DFT results

Within PBE, tetragonal TlScF4 (space group No. 123) (remark: doubtful) is found to have a hole effective mass m_h* harmonically averaged over directions of 1.882 m_0. Within HSE06@PBE, tetragonal Zn4GeSiO8 (space group No. 82) is found to have a computed energy band gap of 4.27 eV. rhombohedral Zn2InAl3O8 (space group No. 166) (P = 12 GPa) was studied in PBE, where its CBM effective mass equals 0.31 m_0. Within PBEsol, tetragonal Ca3Cu2O4Cl2 (space group No. 139) (+2.4% [001] uniaxial strain, lateral dimensions fixed) is found to have a mean density of states in a window of roughly ±0.4 eV centred on E_F of 0.141 states/eV per atom, a ΔE vs. the undeformed cell of 1.271 meV per atom and a uniaxial stress σ (positive in tension) of 1.048 GPa. orthorhombic TaNbRu2 (space group No. 47) was studied in MACE-MPA-0 (machine-learned potential) (remark: without LO-TO splitting), where its top zone-centre optical mode equals 209 cm^-1. Within PBE, rocksalt GeS (space group No. 225) is found to have a longitudinal wave speed c_L in a polycrystal of 5.479 km/s, an aggregate shear-wave velocity V_S of 3.384 km/s and a Debye temperature (elastic) of 408.2 K. tetragonal Ba2SnTiO6 (space group No. 139) (lattice fixed to that of Pb2SnTiO6) was studied in PBEsol, where its lowest q = 0 optical phonon frequency ν_opt (minus sign if imaginary) equals 114.4 cm^-1, its mean clamped-ion dielectric constant equals 5.264, its zero-frequency electronic refractive index (directional average) equals 2.294 and its birefringence (n_e − n_o) equals -0.002. In the lab, HgTe (F-43m) shows a volume of 33.70 Å³/atom (diffraction). Within PET-MAD-S 1.6 (machine-learned potential), hexagonal HgTe (space group No. 186) is found to have a mean atomic volume of 35.6 Å^3/atom. Within PW91, rhombohedral Mg2HfGeO6 (space group No. 146) is found to have a computed energy band gap of 3.76 eV. Within non-SCC DFTB (tight binding), stishovite (SiO2) (P = 1.5 GPa) is found to have a relative enthalpy ΔH vs. the Fd-3m polymorph of 54.24 meV per atom. tetragonal NaNbO3 (space group No. 127) (+2% (110) biaxial strain) was studied in PBE, where its ΔE vs. the undeformed cell equals 11.46 meV per atom and its average in-plane stress (tensile positive) equals 7.549 GPa. Within HSE06@PBE, monoclinic MgCdZn2Te4 (space group No. 8) is found to have a computed E_g (direct) of 2.064 eV.